Computed values

Formula & Space group & Case & expt. & Functional & Remark & Result \\
\hline
Hf$_{2}$Ti$_{3}$Ge$_{4}$ & Pnma & - & - & r2SCAN+rVV10 & - & calculated electronic band gap 0.0 eV \\
In$_{2}$Bi & P6$_{3}$/mmc & (21-30) surface plane & - & GGA-PBEsol & - & specific surface energy 0.4 J/m² \\
BaCuTe$_{2}$ & P2$_{1}$/c & - & - & r2SCAN+rVV10 & - & total magnetic moment per atom 0.0 μ_B/atom \\
PrPa2O6 & Immm & - & - & r²SCAN & - & volumetric mass density 9.34 g/cc; signed distance to the hull of all other phases (positive above) 5 meV per atom; density of states at the Fermi level 0.35 per eV per atom \\
YbNi$_{4}$P$_{2}$ & P4$_{2}$/mnm & - & - & r²SCAN & - & bulk modulus 175 GPa \\
Lu$_{7}$Ru$_{2}$S$_{2}$ & Imm2 & - & - & r²SCAN & - & average volume per atom 22 A^3/atom \\
V$_{2}$Sb & I4/mmm & spin-restricted & - & r²SCAN & - & ΔE$_{f}$ -0.2 eV/atom \\
tungsten dioxydichloride & Pmc2$_{1}$ & - & WO2Cl2 (Cc): band gap 2.8 eV (UV-vis diffuse reflectance) & HSE & - & calculated lowest direct bandgap 3.32 eV \\
RhIr$_{3}$ & P-6m2 & - & - & r²SCAN & - & lowest energy change on exchanging the positions of two dissimilar atoms -0.12 eV \\
PbZr$_{15}$O$_{32}$ & P1 & (-311) surface plane & - & r²SCAN & - & specific surface energy 1.3 J/m² \\
Bi$_{4}$Te$_{3}$Se$_{3}$ & R3m & interstitial Ga ($\mathrm{Ga_{i}}$) & - & the study of a defect (r2SCAN+rVV10, against HSE06's band edges) & - & defect formation energy E$_{f}$ (E$_{F}$ at midgap, most favorable chemical potentials) 0.38 eV; midgap interstitial formation energy E$_{form}$ relative to the elemental phase -0.36 eV \\
Ti2Ta2C3 & R-3m & rich: C & - & r²SCAN & - & surface energy γ of the lowest-energy face in its most stable termination at the carbon-rich limit 2.19 J/m²; C-rich-limit work function ϕ of the energetically favoured termination of the easiest-to-form face 4.37 eV \\
Ti$_{2}$NbC$_{3}$ & Pnma & (010) surface plane & - & r²SCAN & - & specific surface energy 1.6 J/m² \\
HfMoC2 & R3m & pH: 7 & - & a Pourbaix diagram (r2SCAN, with tabulated energies of ions and oxides) & - & energy above the Pourbaix hull at pH = 7 and E = 1.23 V 6.35 eV/atom; atomic fraction lost to dissolution or gas evolution at pH 7 and 1.23 V (excluding O and H) 75 %; volume of oxygen-bearing solid decomposition products relative to the original volume at 1.23 V and pH 7 0.8 \\
La$_{4}$N$_{3}$F & Cmmm & (201) surface plane & - & r2SCAN+rVV10 & - & specific surface energy 0.9 J/m² \\
Hg$_{8}$Zn$_{3}$RhSe$_{12}$ & P1 & - & - & r2SCAN+rVV10 & - & ΔE$_{f}$ -0.3 eV/atom \\
AgAlTeS & I212121 & - & - & r²SCAN & - & total magnetic moment per atom 0.0 μ_B/atom \\
Lu4Al2O9 & P21/c & interstitial Mg & - & r²SCAN & with the framework broken & single-atom magnesium binding energy in the host -2.48 eV \\
diarsenic pentoxide & P2$_{1}$2$_{1}$2$_{1}$ & - & - & r²SCAN & - & ion-clamped dielectric constant (r²SCAN) 3.38 \\
C40 titanium disilicide & - & - & - & GGA-PBEsol & - & total magnetic moment per atom 0.0 μ_B/atom \\
Ag$_{2}$CdSiSe$_{3}$S & Cm & (001) surface plane & - & r2SCAN+rVV10 & - & specific surface energy 0.4 J/m² \\
Sn$_{4}$Se$_{3}$S & Pmn2$_{1}$ & - & - & HSE & - & total magnetic moment per atom 0.0 μ_B/atom \\
Sr$_{8}$Cr$_{7}$TeO$_{32}$ & P1 & - & - & r²SCAN & - & bulk modulus 60 GPa \\
HfZr$_{3}$ & P6$_{3}$/mmc & (21-30) surface plane & - & r²SCAN & - & workfunction 3.3 eV \\
AgCd2AlS4 & I-42m & (101) surface & - & r²SCAN & - & ionization potential (IP) 6.0 eV \\
lithium scandium bromide & C2 & - & - & TASK & - & TASK-calculated energy separation between the lowest direct gap and the fundamental gap 0.03 eV \\
Ag2Zn(CO3)2 & R-3 & - & - & HSE & - & calculated electronic band gap 3.1 eV \\
Hf$_{2}$CSb & P6$_{3}$/mmc & - & - & r²SCAN & - & Wulff shape elongation 1; flatness of the minimum-surface-energy crystal shape 1.159; Wulff area ratio A$_{hkl}$/A$_{total}$ for the dominant form 51 %; ⟨γ⟩_Wulff 1.45 J/m²; 5 nm particle formation energy -0.629 eV/atom; equilibrium crystal shape (ECS) sphericity Ψ 0.94 \\
Y2Zn3Si & Pmc21 & (112) surface & - & RPBE & on the second side of (112), next to Si, Y and Zn & RPBE activation energy for N$_{2}$ dissociation from the gas phase 0.52 eV; DFT-RPBE energy of side-by-side N$_{2}$ dissociation products -1.08 eV \\
NiB & Cmcm & (010) surface, no spin & - & r2SCAN+rVV10 & - & workfunction 5.2 eV \\
orthorhombic MnAl$_{6}$ & - & - & - & r²SCAN & - & average volume per atom 15 A^3/atom \\
Y2Ge3 & Immm & - & - & r²SCAN & - & mean E$_{vac}$ for a set of vacancies 1.40 eV \\